Q: What does PET-OMat-S (machine-learned potential) give for CdAl2 (space group Fm-3m)?
A: The GH is 5.16 GPa, the Hill Young's modulus EH is 15.01 GPa, the c11 is 57.98 GPa, the c12 is 55.86 GPa, the c44 is 12.56 GPa and the Hill-averaged Poisson ratio is 0.456.

As measured, unstrained TiO2 (anatase, I41/amd) has a highest zone-centre phonon of 639 cm⁻¹ (powder, Raman).
Q: What does PBEsol give for anatase TiO2 (+1.5% uniaxial strain along [100]) (remark: without LO-TO splitting)?
A: The highest optical phonon frequency at Γ is 616 cm⁻¹.